Calculated properties

Formula & Symmetry & Case & Theory & Volume [Å³ per atom] & expt. \\
\hline
hexagonal close-packed Ti & - & - & EAM (force field) & 17.9 & volume = 17.64 Å³/atom (diffraction) \\
Mg2Lu & P63/mmc & - & WC & 24.5 & - \\
Ba2ZrNbO6 & P4/mmm & - & revPBE & 14.9 & - \\
BaBeTe$_2$ & R-3m & - & MACE-MPA-0 (machine-learned potential) & 29.7 & - \\
Ir3Ge7 & Im-3m & -0.5% uniaxial strain along [001] & DFT-r2SCAN & 16.5 & - \\
GaInP$_2$ & P3m1 & under biaxial strain of +4.5% in the (0001) plane & PET-OMat-S+D3(BJ) (machine-learned potential) & 24.5 & - \\
Hf4Sn2SiGeO16 & Pmmm & +1% uniaxial strain along [010] & DFT-PBE & 11.9 & - \\
Sb2WO6 & Aea2 & -2% biaxial strain in the (010) plane & DFT-PBEsol & 13.4 & unstrained Sb2WO6 (P-1): volume = 14.04 Å³/atom (295 K, diffraction) \\
GeN$_2$OSi & Cm & uniaxial strain ∥ [100]: +1.5% & DFT-PBEsol & 13.0 & - \\
AgCuMnO$_3$ & Pnna & - & PBE+U & 12.1 & - \\
Au4O3S3 & C2 & +1% biaxial strain in the (001) plane & DFT (LDA) & 16.4 & - \\
HfNbSi$_4$Ta$_2$ & Pmm2 & - & DFT-PBE & 16.5 & - \\
CoNiO2 & P2/m & - & DFT-PBE & 9.3 & - \\
Si$_2$Sn & Imma & pressurized to 3 GPa & PET-OMAD-S (machine-learned potential) & 23.1 & - \\
Ge$_4$Ni$_3$Pd & Pm & uniaxial strain ∥ [010]: +1% & SevenNet-0 (machine-learned potential) & 14.4 & - \\
SeTe$_3$Zn$_4$ & P-4m2 & - & DFT-PBEsol & 26.5 & - \\